Simulation summary

HSE06 run on TiO₂-II finished: calculated widest gap near the Fermi level = 4.179 eV, calculated gap between filled and empty levels = 4.179 eV [measured: TiO2 (Pbcn): optical gap = 3.18 eV (nanostructure, roughly, taken as an indirect gap, at an unstated temperature, by EELS and diffuse reflectance, on a nanocrystalline powder)]
LDA run on GeSiCSn (P3m1), (112̄0) facet, 5.6 Å thick film (remark: doubtful: it includes the strain energy of another functional's geometry) finished: surface energy = 1.2 J/m2
PBEsol run on Pd, (111) facet, 6.8 Å thick film finished: density of states within about 0.2 eV of the Fermi level = 2.533 states/eV per atom
LDA run on Sn₂SSe, 2D slab finished: ionization potential = 4.4 eV
HSE06@PBE run on Ge₂SSe (Cm), neutral antisite S on the Se sublattice, periodic cell with 36 atoms (remark: doubtful: the step to a band edge, which was taken from another method's bands, may not hold here) finished: calculated gap between filled and empty levels = 0.161 eV
PBEsol run on AuAg (R3̄m) (remark: doubtful: it includes the strain energy of another functional's geometry) finished: formation energy = 0.0 eV/atom [measured: Ag0.5Au0.5 (alloy, Fm-3m): formation enthalpy = -0.0412 eV/atom (solid solution)]
PET-MAD-S 1.6 (machine-learned potential) run on Cu2GaAlSe4 (I-4), neutral Se interstitial, 40-atom cell, from the pure elements finished: formation energy = 2.2 eV
r²SCAN run on Ga4AlSb5 (Imm2), (100) surface, 6.5 Å film finished: mean distance to the nearest neighbour = 2.653 Å, distance between the film's outermost nuclei = 4.866 Å, shortest distance between two atoms = 2.639 Å
HSEsol run on Cr₂Br₃Cl₃, 2D slab finished: calculated band gap = 3.5 eV
LDA run on CuPt-ordered Ga₂AsSb (R3m), (112̄0) facet, 4.2 Å thick film finished: electron affinity = 4.1 eV
PBEsol run on NiAs-type VP (P63/mmc) finished: density of states within about 0.2 eV of the Fermi level = 0.608 states/eV per atom, mean Fermi velocity = 2.484 10⁵ m/s
HSE06@PBE run on cubic PbF₂, (111) facet, 3.4 Å thick film finished: electron affinity = 3.0 eV
PET-OMAD-S (machine-learned potential) run on RuMo₃Si₈ (Cmmm) finished: formation energy = -0.2 eV/atom
PBEsol run on RbAuO₂ (Cmcm), (100) facet, 7.1 Å thick film finished: mean distance to the nearest neighbour = 2.177 Å, distance between the film's outermost nuclei = 4.626 Å, shortest distance between two atoms = 2.004 Å
r²SCAN run on NaH3SO5 (Cc) finished: lattice constant a = 7.777 Å, lattice constant b = 7.725 Å, lattice constant c = 7.970 Å, density = 2.153 g/cm³, mean distance to the nearest neighbour = 1.309 Å, β of the conventional cell = 117.2 ° [measured: a = 7.799, b = 7.79, c = 8.23 Å (on the paper's own axes), density = 2.1 g/cm³ (monoclinic)]
PBEsol run on SnSi2Ge3 (I-4m2) finished: elastic constant C33 = 117.0 GPa, elastic constant C44 = 55.22 GPa, Poisson's ratio (Hill average) = 0.232, Vickers hardness (empirical estimate) = 6.945 GPa, longitudinal speed of sound in a polycrystal = 5.349 km/s, transverse speed of sound in a polycrystal = 3.158 km/s
LDA run on NiAl2 (Immm) finished: formation energy = -0.4 eV/atom
LAK run on Mg₂SnSiO₆ (R3), Ge substituting for Si, site fraction 1/7 finished: calculated widest gap near the Fermi level = 4.634 eV, calculated gap between filled and empty levels = 4.634 eV
PBE run on Si₂GeSn (Pmm2), Ga substituting for Si (next to 2 Si and 2 Sn), doped at 1 in 16, biaxially strained by -2.4% in the (001) plane (tetragonal {001}) (remark: doubtful) finished: substitution energy = 0.0 eV
PBEsol run on luzonite-type Ga₃InP₄ (P4̄3m) finished: lattice constant a = 5.547 Å
PBE run on Li₄SO (P4/mmm) finished: mean electronic relative permittivity = 3.596, long-wavelength refractive index (mean over directions) = 1.896, birefringence (extraordinary less ordinary index) = 0.009
PBEsol run on Fe₃Ni (Cmmm) finished: density of states within about 0.2 eV of the Fermi level = 1.116 states/eV per atom, mean Fermi velocity = 2.817 10⁵ m/s, spin polarisation near the Fermi level = -6.72 %, largest spin moment on one atom = 2.404 μB
PBEsol run on Heusler Co₂MnSi (Fm3̄m), (110) facet, 5.9 Å thick film finished: work function = 4.8 eV
PBE0@PBE run on α-MoO₃ finished: calculated smallest direct gap = 4.948 eV [measured: MoO3 (orthorhombic alpha-MoO3, Pnma): smallest direct gap = 3.2 eV (nanostructure, diffuse reflectance spectroscopy)]